Q: What does optB88-vdW give for antiperovskite La3InN (Pm-3m)?
A: The density of states within about 0.2 eV of the Fermi level is 0.482 states/eV per atom.

In experiments on C (phase not stated), the band gap is 5.2 eV.
Task: estimate the revPBE result for C (carbon) (R-3).
Answer: calculated band gap 3.38 eV

Task: estimate the r2SCAN meta-GGA result for ordered InP0.2As0.8 (Cm) (-3% biaxial strain in the (001) plane).
Answer: volume 27.0 Å³ per atom

Q: What does PET-OMAD-S (machine-learned potential) give for Ga2AlP2As (P3m1) (remark: without LO-TO splitting)?
A: The highest zone-center phonon is 433 cm⁻¹.

Q: What does PBE+D3(BJ) give for TiPBr (P3m1) (-0.5% biaxial strain in the (0001) plane) (remark: without LO-TO splitting)?
A: The highest zone-center phonon is 393 cm⁻¹.

Q: What does rigid-ion Morse (force field) give for ordered Zr0.25Ti0.75O2 (C222) (+3% uniaxial strain along [001], other dimensions held)?
A: The energy relative to the unstrained cell is 10.98 meV/atom and the uniaxial stress, positive in tension is 9.315 GPa.

Q: What does optB88-vdW give for Ti3TaSi4 (titanium tantalum silicide) (Pmmm)?
A: The calculated band gap is 0.00 eV.

Task: estimate the HSE03 result for Ag2PbTiO4 (P-3m1) (at 4 GPa).
Answer: magnetic moment 0.04 μB per atom

Q: What does DFT (PBEsol) give for cubic bismuth trifluoride?
A: The hole mass (harmonic mean over directions) is 1.687 m_e.

Task: estimate the r²SCAN+D3(BJ) result for Ga4Se3S (P3m1) (+1.2% shear strain between [11-20] and [0001]).
Answer: hole mass (harmonic mean over directions) 0.367 m_e, energy relative to the unstrained cell 0.082 meV/atom and shear stress 0.109 GPa

Task: estimate the DFT (PBEsol) result for a two-dimensional structure of SnMgO2 (tin magnesium oxide).
Answer: mean distance to the nearest neighbour 2.046 Å, height between the outermost atoms 1.463 Å, lattice constant a 3.897 Å and mean distance from the Mg site to its 4 nearest neighbours 1.981 Å

Task: estimate the DFT (PBE) result for the Rh-Pt-Cu compound RhPtCu6 (P-6m2) (+2% biaxial strain in the (10-10) plane, other dimensions held).
Answer: mean distance to the nearest neighbour 2.639 Å, shortest distance from Cu to its first shell of neighbours 2.621 Å and longest distance from Cu to its first shell of neighbours 2.758 Å

Task: estimate the DFT (PBE) result for ordered In0.6Ga0.4P (I-4m2) (+2.4% uniaxial strain along [100]).
Answer: electron effective mass 0.05 electron masses

Q: What does MACE-MPA-0 (machine-learned potential) give for the Sr-Eu-Ru-Al compound SrEuRu4Al6 (P6/mmm)?
A: The volume is 18.2 Å³ per atom.

Task: estimate the DFT (PBEsol) result for NaMnP (sodium manganese phosphide) (P4/nmm) (-1.5% biaxial strain in the (100) plane).
Answer: volume 15.8 Å³ per atom

Q: What does PBE+U give for KCr3F10 (potassium chromium fluoride) (Fdd2)?
A: The lattice constant a is 13.15 Å, the lattice constant b is 16.40 Å and the lattice constant c is 7.583 Å.

Task: estimate the MACE-MPA-0 (machine-learned potential) result for VNbN2 (vanadium niobium nitride) (P321).
Answer: formation energy -0.84 eV per atom

Task: estimate the PET-OMat-S (machine-learned potential) result for Te2MoO9 (P4/mmm).
Answer: elastic constant C44 76.09 GPa

Task: estimate the DFT (PBE) result for MoNbS3Se (P-6m2) (remark: doubtful: the average over energy may be far from the value at the Fermi level itself, and can even change the other way).
Answer: density of states within about 0.4 eV of the Fermi level 0.370 states/eV per atom

Task: estimate the DFT (PBE) result for Cd3ZnSe4 (P3m1) (-0.75% biaxial strain in the (0001) plane).
Answer: hole mass (harmonic mean over directions) 0.215 m_e, energy relative to the unstrained cell 0.780 meV/atom and mean in-plane stress, positive in tension -0.601 GPa

Q: What does PBE+D3(BJ) give for HgSnN2 (mercury tin nitride) (P-6m2)?
A: The density is 8.095 g/cm³, the mean distance to the nearest neighbour is 2.105 Å, the lattice constant a is 3.646 Å, the lattice constant c is 6.187 Å and the mean distance from the Sn site to its 3 nearest neighbours is 2.105 Å.

Task: estimate the PBE+D3(BJ) result for TaMo3S6Se2 (Pm).
Answer: volume 18.2 Å³ per atom

Task: estimate the PBE+D3(BJ) result for LaNbS4 (lanthanum niobium sulfide) (Cm) (at 2 GPa).
Answer: volume 20.9 Å³ per atom

Task: estimate the DFT-LDA result for the Ag-Cu-Sn compound AgCu5Sn2 (Pm).
Answer: density of states within about 0.2 eV of the Fermi level 0.263 states/eV per atom

Task: estimate the DFT (PBEsol) result for CuGe2N3 (Cmc21).
Answer: density of states within about 0.4 eV of the Fermi level 0.047 states/eV per atom

In experiments on unstrained MnBr2 (P-3m1), the bulk modulus is 18.7 GPa.
Task: estimate the rVV10 result for MnBr2 (manganese(II) bromide) (C2/m) (on the lattice of MnCl2).
Answer: bulk modulus 61 GPa

In experiments on unstrained K2SiF6 (Fm-3m), the optical gap is 9.6 eV (powder, 7.3 K, exciton peak in synchrotron VUV luminescence excitation spectrum).
Task: estimate the HSE06@PBE result for K2SiF6 (potassium hexafluorosilicate) (Fm-3m) (-1% biaxial strain in the (111) plane).
Answer: calculated band gap 10.50 eV

Task: estimate the PET-OMAD-S (machine-learned potential) result for Hf3Ge2 (P63/mmc).
Answer: formation energy -0.16 eV per atom

Task: estimate the rev-vdW-DF2 result for Pb3VPO8 (R3m).
Answer: electron effective mass 1.23 electron masses

Q: What does PBE+D3 give for monoclinic InSe (C2/m)?
A: The lowest optical phonon at the zone centre (negative if imaginary) is 50.17 cm⁻¹.

Task: estimate the DFT (PBEsol) result for ordered InP0.5Sb0.5 (R3m).
Answer: volume 29.6 Å³ per atom

Q: What does DFT (PBEsol) give for RbAuO2 (rubidium gold oxide) (Cmcm) (on the lattice of CsAuO2)?
A: The mean distance to the nearest neighbour is 2.223 Å and the mean distance from the Rb site to its 9 nearest neighbours is 3.252 Å.